DFT results

Within PBEsol, Al2B3N4P (Imm2) is found to have a bulk modulus of 238 GPa.
Within rVV10, 1T-palladium ditelluride is found to have a volume of 26.1 Å³ per atom. When it is measured, the volume is 23.90 Å³/atom (113 K, diffraction).
Ag₂In₄Ni₂BiSb₃ (C2) was studied in MACE-MPA-0 (machine-learned potential), where its formation energy equals 0.05 eV per atom.
Ba₄SbTe₂Br (I4/mmm) was studied in PBEsol, where its lowest optical phonon at the zone centre (negative if imaginary) equals 41.25 cm⁻¹.